Computed values

- CsBeF3 [Pnma]: HSE06 volume 19.2 Å³/atom; vs experiment: volume = 18.54 Å³/atom (diffraction)